Compound; Space group; Case; experimental value; Method; Remark; Result
HfNb3Ge4; #59; -; -; MACE-MPA-0 (machine-learned potential); without LO-TO splitting; highest Γ-point phonon frequency 241 cm⁻¹
GaYP2; #156; -; -; PBE; -; "hole effective mass (harmonic mean over directions) 1.566 m0; elastic tensor component C11 76.92 GPa; elastic tensor component C12 34.30 GPa; elastic tensor component C13 43.67 GPa; elastic tensor component C33 108.0 GPa"
Cu2InAlO4; C2/m; -1% uniaxial strain along [100]; -; PBE; -; "E_strained − E_unstrained 1.039 meV per atom; axial stress under uniaxial loading (tensile positive) -2.673 GPa"
zirconia; #60; in the unit cell of TiO2; unstrained ZrO2 (phase not stated): band gap 5.6 eV (nominal reported gap); PBE; -; theoretical E_g 4.07 eV
In4AlAs3Sb2; #8; -; -; PET-OMat-S (machine-learned potential); -; lowest zone-centre optic mode frequency (negative when imaginary) 37.33 cm⁻¹
bismuth sulfide; -; 2D form, in-plane strain: -1%, biaxial; -; SCAN; -; theoretical E_g 1.73 eV
HfVO4; #119; relaxed from F222; -; LDA; -; magnetic moment per atom 0.15 μB/atom
Ge3Br2I4; #164; -; -; LDA; -; "hole effective mass (harmonic mean over directions) 1.173 m0; Voigt–Reuss–Hill shear modulus 10.36 GPa; Hill-averaged Young's modulus 26.62 GPa; elastic tensor component C11 46.44 GPa; elastic tensor component C12 14.74 GPa"
zirconium silicate; #164; -; ZrSiO4 (phase not stated): formation enthalpy -2033.4 kJ/mol (298 K); r2SCAN; -; ΔE_f -3.02 eV per atom
W2Rh2C; #166; -; -; PET-OMAD-S (machine-learned potential); -; ΔE_f -0.09 eV per atom
cubic perovskite BiAlO3; Pm-3m; at 4 GPa; -; PBEsol+D3(BJ); -; average volume per atom 10.2 A^3/atom
CsCu2Cl3; Cmcm; -; -; PBE; -; average electron effective mass 0.41 m0
BaPbZr2O6; #25; -; -; LDA; without LO-TO splitting; highest Γ-point phonon frequency 729 cm⁻¹
Hf2ZrSSe5; P3m1; -1.6% biaxial strain in the (0001) plane; -; HSE06; doubtful: the step to a band edge, which was taken from another method's bands, may not hold here; theoretical smallest valence-to-conduction band gap at the same k-point 1.578 eV
CrNiSe2; #164; -; -; PBEsol; -; lowest zone-centre optic mode frequency (negative when imaginary) 105.6 cm⁻¹
defect chalcopyrite manganese thiogallate; -; antiferromagnetic order between adjacent (001) planes; -; PBE; doubtful: it includes the strain energy of another functional's geometry; total energy relative to the ferromagnetically initialized calculation -2.96 meV per Mn atom
ordered GeS0.5Te0.5; #6; shear strain of +3% between the [001] and [010] directions; -; LDA; -; theoretical E_g 0.00 eV
CrFe2Ni; #99; -; -; PBEsol; -; "DOS within ~0.2 eV of E_F 0.889 states/eV per atom; Fermi-surface average of v_F 3.137 10⁵ m/s; spin polarization near E_F -6.87 %; maximum site-projected spin moment 2.345 Bohr magnetons"
WNb3Se7Te; #156; (0001) plane strained biaxially by +1.5%, remaining dimensions unchanged; -; r2SCAN+D3(BJ); -; theoretical E_g 0.00 eV
NbMo3S8; Pmm2; -; -; LDA; -; DOS within ~0.4 eV of E_F 0.238 states/eV per atom
Co3NiSi8; #166; 20 GPa; -; PBE; -; average volume per atom 11.8 A^3/atom
ordered Hf0.25Ti0.75O2; #21; 8 GPa; -; PBEsol; -; average electron effective mass 0.60 m0
Ba4Zr3SnO12; #123; (001) plane strained biaxially by +1%; -; r2SCAN; -; lowest zone-centre optic mode frequency (negative when imaginary) 60.01 cm⁻¹
HfFe5Sn2Ge2; #8; -; -; RPBE; -; magnetic moment per atom 0.85 μB/atom
Hf2PtNiSi4; #6; -; -; SCAN; -; theoretical E_g 0.00 eV
calcite lutetium borate; #167; -; -; PBEsol; -; theoretical smallest valence-to-conduction band gap at the same k-point 5.356 eV
ordered GeSe0.5Te0.5; -; 2D form; -; LDA; -; hole effective mass (harmonic mean over directions) 0.122 m0
fcc ruthenium; -; -; Ru (P63/mmc): volume 13.55 Å³/atom (diffraction); SevenNet-l3i5 (machine-learned potential); -; average volume per atom 14.0 A^3/atom
GdAl12Pb16; #217; -; -; PBE+U; -; magnetic moment per atom 0.26 μB/atom
Ru3SiGe4; #156; (0001) plane strained biaxially by -1.5%; -; PET-OMat-S (machine-learned potential); -; average volume per atom 17.8 A^3/atom
L12 PdCu3; #221; initialized in form 2 of P4/mmm; volume 12.56 Å³/atom (diffraction); PET-MAD-S 1.6 (machine-learned potential); -; average volume per atom 12.4 A^3/atom
MgCu2-type CaAl2; -; -; -; PBEsol; -; "DOS within ~0.2 eV of E_F 0.455 states/eV per atom; ħω_p (directional average) 5.883 eV; ρ × λ (directional average) 11.36 10⁻¹⁶ Ω m²"